Calculated properties

With vdW-DF-cx, we obtain for C4HN5 (space group P2_1/c, monoclinic) (+2.4% biaxial strain in (010), no Poisson relaxation) a calculated smallest valence-to-conduction band gap at the same k-point of 4.136 eV.

Calculations on BiCdI (space group P2_1/m, monoclinic) with HISS yield a calculated smallest valence-to-conduction band gap at the same k-point of 1.237 eV.

With TASK, we obtain for Zn3Cd3S2Se4 (space group P3m1, trigonal) a calculated smallest valence-to-conduction band gap at the same k-point of 2.254 eV.

With RS-DDH, we obtain for Cs4Ca2Cl4IBr3 (space group Amm2) (-1% uniaxial strain along [010]) (remark: doubtful: differences from other cells or methods may come from unequal k-meshes, smearings or other settings) a calculated smallest valence-to-conduction band gap at the same k-point of 6.879 eV.

Calculations on ordered In0.5Al0.5Sb (space group R3m, rhombohedral) ((0001) biaxial strain, ε = -2%) with DFT-HSE06 yield a calculated smallest valence-to-conduction band gap at the same k-point of 1.026 eV.

Calculations on In2O3 (space group Cmc21) (+1.5% biaxial strain in the (001) plane) with vdW-DF-cx yield a calculated smallest valence-to-conduction band gap at the same k-point of 1.110 eV. In the lab, unstrained In2O3 (cubic, Ia-3) shows a band gap of 2.8 eV.

With SCAN+rVV10, we obtain for SrLi2AsP (space group I4mm, tetragonal) (remark: doubtful: the gap is so narrow that the bands may be crossed or inverted) a calculated smallest valence-to-conduction band gap at the same k-point of 0.950 eV.

Calculations on BiSbO2Se (space group Cmmm, orthorhombic) ((001) biaxial strain, ε = -1.5%) with B3PW91 yield a calculated smallest valence-to-conduction band gap at the same k-point of 2.041 eV.

With DFT-HSE06, we obtain for BiScO4 (space group Cmmm, orthorhombic) (at 4 GPa) a calculated smallest valence-to-conduction band gap at the same k-point of 2.075 eV and a hole eff. mass (directional harmonic avg.) of 1.554 m_0.

Calculations on carbon bisulfide (CS2) (space group Pbcn, orthorhombic) with HSE06+D3(BJ) yield a calculated smallest valence-to-conduction band gap at the same k-point of 3.861 eV.

Calculations on ordered Hg0.6Zn0.4S (space group I-4m2, tetragonal) (uniaxially strained by -0.5% along [001]) with DFT-PBEsol yield a calculated smallest valence-to-conduction band gap at the same k-point of 0.227 eV.

Calculations on ordered Y2Hf0.5Zr1.5O7 (space group R-3m, rhombohedral) with LDA+U yield a calculated smallest valence-to-conduction band gap at the same k-point of 2.884 eV.

Calculations on silicon(IV) oxide (SiO2) (space group I4_1/amd, tetragonal) with DFT-PBEsol yield a calculated smallest valence-to-conduction band gap at the same k-point of 6.743 eV. Experiment gives SiO2 (P42/mnm) an optical gap of 8.75 eV (single crystal, 290 K, optical absorption threshold).

Calculations on Pb3Zn2Te5 (space group Cm) with vdW-DF2 yield a calculated smallest valence-to-conduction band gap at the same k-point of 0.264 eV.

Calculations on NbCs3O8 (space group I-42m, tetragonal) with evGW@r2SCAN yield a calculated smallest valence-to-conduction band gap at the same k-point of 6.975 eV.

With DFT-HSE06, we obtain for Pb3SnSe4 (space group I4/mmm) a calculated smallest valence-to-conduction band gap at the same k-point of 0.192 eV.